DFT results

crystal & space group & system & lab value & theory & remark & E$_{vac}$ − E$_{F}$ [eV] \\
\hline
khatyrkite (Al$_{2}$Cu) & - & (101) slab, slab thickness = 5.7 Å & - & DFT-LDA & - & 4.63 \\
Fe$_{2}$Ni$_{3}$ & Immm & (001) slab, slab thickness = 6.3 Å & - & DFT (PBE) & - & 4.51 \\
hexagonal close-packed Rh & - & (11$\bar{2}$0) slab, slab thickness = 5.5 Å & Rh (Fm-3m): work function = 4.98 eV (thermionic) & rev-vdW-DF2 & - & 4.51 \\
PtSn$_{4}$ & Ccce & (110) slab, slab thickness = 8.5 Å & PtSn4 (orthorhombic PtSn4, Ccce): work function = 4.7 eV (film, (010) face, photoemission secondary electron cut-off) & PW91 & - & 4.16 \\
Fe$_{2}$PtPd & Pmmm & (110) slab, slab thickness = 6.5 Å & - & DFT-LDA & - & 5.33 \\
Ir$_{3}$Pt & Pmmn & (010) slab, slab thickness = 3.8 Å & - & DFT (PBE) & - & 5.83 \\
TiSSe & - & sheet & - & DFT (PBE) & doubtful & 5.34 \\
TiSnS$_{2}$Se$_{2}$ & Pm & sheet, 4-layer stack & - & optB88-vdW & doubtful & 6.16 \\